First-principles data

| Formula | Space group | System | Functional | Remark | Result | experiment |
|---|---|---|---|---|---|---|
| MoMg3O6 | No. 146 | - | DD-RSH-CAM | - | calculated largest gap near EF 5.183 eV; calculated HOMO-LUMO gap 5.183 eV | - |
| CuScSe2 | No. 10 | Br replacing Se (BrSe) (next to 2 Cu and 3 Sc), 12.5% Br | HSE | - | calculated largest gap near EF 1.202 eV; calculated HOMO-LUMO gap 0.000 eV | - |
| AlGa2P2As | No. 156 | neutral missing Al atom (VAl) (next to 1 As and 3 P), 36-atom cell | HSE | doubtful: the moment doesn't fit the electron count, so bands are partly filled on this k-mesh | calculated largest gap near EF 1.085 eV; calculated HOMO-LUMO gap 0.000 eV; M_tot per cell 2 Bohr magnetons; highest spin magnetic moment among all atomic sites 0.273 Bohr magnetons | - |
| Mo2S3Te | P-3m1 | - | r2SCAN0 | - | calculated largest gap near EF 1.390 eV; calculated HOMO-LUMO gap 1.390 eV | - |
| MgBiO3 | R3 | Sc substituting for Mg (site 2 of 2), 1 in 8 | r²SCAN | - | calculated largest gap near EF 1.120 eV; calculated HOMO-LUMO gap 0.000 eV | - |
| ZrPbO3 | No. 14 | - | HSE | - | calculated largest gap near EF 3.965 eV; calculated HOMO-LUMO gap 3.965 eV | - |
| HfAgKF6 | No. 149 | neutral interstitial Ag (Ag_i), 27-atom cell | HSE03 | - | calculated largest gap near EF 2.979 eV; calculated HOMO-LUMO gap 0.747 eV; M_tot per cell 1 Bohr magnetons; highest spin magnetic moment among all atomic sites 0.230 Bohr magnetons | - |
| In4P2AsSb | Amm2 | Si substituting for As (site 2 of 2), 1 in 4 | HSE | - | calculated largest gap near EF 0.375 eV; calculated HOMO-LUMO gap 0.000 eV | - |
| thortveitite-type Lu2Si2O7 | - | Cr replacing Si (CrSi), 1 in 6 | HSE | - | calculated largest gap near EF 4.143 eV; calculated HOMO-LUMO gap 4.143 eV; M_tot per cell 2 Bohr magnetons | undoped Lu2Si2O7 (C2/m): optical gap = 7.15 eV (10 K, exciton peak in synchrotron VUV luminescence excitation) |
| GeS2 | Fdd2 | Rh substituting for Ge (site 2 of 2), 1 in 12 | HSE | doubtful | calculated largest gap near EF 1.199 eV | undoped GeS2 (amorphous): optical gap = 3.07 eV (298 K, Tauc gap) |
| AlInPSb | No. 25 | Sn replacing In (SnIn) (site 3 of 3), 1 in 6 | vdW-DF | - | calculated largest gap near EF 0.228 eV; calculated HOMO-LUMO gap 0.000 eV | - |
| Cd5STe4 | I-4m2 | neutral Cd vacancy (site 2 of 3), 30-atom cell | r²SCAN | - | calculated largest gap near EF 1.124 eV; calculated HOMO-LUMO gap 0.000 eV | - |
| Ga2Te5 | No. 87 | Hf replacing Ga (HfGa), 1 in 8 | r²SCAN | - | calculated largest gap near EF 1.164 eV; calculated HOMO-LUMO gap 0.000 eV | Ga2Te5 (I4/m): smallest direct gap = 1.36 eV (film, optical absorption corrected for scattering) |
| Sn3Ca2O8 | No. 12 | Ga replacing Sn (GaSn) (site 1 of 2), 1 in 6 | BEEF-vdW | - | calculated largest gap near EF 2.788 eV; calculated HOMO-LUMO gap 0.000 eV | - |
| CaMoO4 | C2/c | Re substituting for Mo, 1 in 4 | HSE | - | calculated largest gap near EF 2.942 eV; calculated HOMO-LUMO gap 2.016 eV; M_tot per cell 1 Bohr magnetons; highest spin magnetic moment among all atomic sites 0.430 Bohr magnetons | undoped CaMoO4 (I41/a): band gap = 4.76 eV (single crystal, optical absorption edge) |
| β-TiBa2O4 | - | Zr replacing Ti (ZrTi), 1 in 4 | LDA+U | - | calculated largest gap near EF 3.958 eV; calculated HOMO-LUMO gap 3.958 eV | - |
| Cd3O2S | No. 9 | As replacing S (AsS), 1 in 6 | RS-DDH | - | calculated largest gap near EF 0.759 eV; calculated HOMO-LUMO gap 0.759 eV; M_tot per cell 1 Bohr magnetons; highest spin magnetic moment among all atomic sites 0.394 Bohr magnetons | - |
| Zn2La2AsSbO2 | No. 99 | Ga replacing Zn (GaZn), 6.25% Ga | HSE | - | calculated largest gap near EF 0.478 eV; calculated HOMO-LUMO gap 0.000 eV | - |
| Sr3As2 | P-3m1 | - | r²SCAN | - | calculated largest gap near EF 0.869 eV; calculated HOMO-LUMO gap 0.869 eV | - |
| SnBePAs | No. 24 | Nb replacing Sn (NbSn), 1 in 8 | HSE | - | calculated largest gap near EF 0.718 eV; calculated HOMO-LUMO gap 0.718 eV; M_tot per cell 1 Bohr magnetons; highest spin magnetic moment among all atomic sites 0.644 Bohr magnetons | - |
| ZnCd4S4Te | No. 160 | Au replacing Cd (AuCd) (site 4 of 4), 1 in 16 | OFR2 | - | calculated largest gap near EF 0.237 eV; calculated HOMO-LUMO gap 0.000 eV | - |
| MoKCs2F6 | No. 225 | - | HSEsol | - | calculated largest gap near EF 4.034 eV; calculated HOMO-LUMO gap 4.034 eV; highest spin magnetic moment among all atomic sites 1.949 Bohr magnetons | - |
| RuAl2 | I4/mmm | Pd substituting for Ru, 1 in 16 | HISS+SOC | - | calculated largest gap near EF 0.572 eV; calculated HOMO-LUMO gap 0.572 eV | undoped RuAl2 (Fddd): band gap = 0.3 eV (polycrystal, 95% dense, Arrhenius fit of resistivity above 500 K) |
| Hg3Cd5Se2Te6 | No. 25 | Sb replacing Te (SbTe) (site 2 of 4), 1 in 12 | HSE12 | - | calculated largest gap near EF 0.480 eV; calculated HOMO-LUMO gap 0.000 eV | - |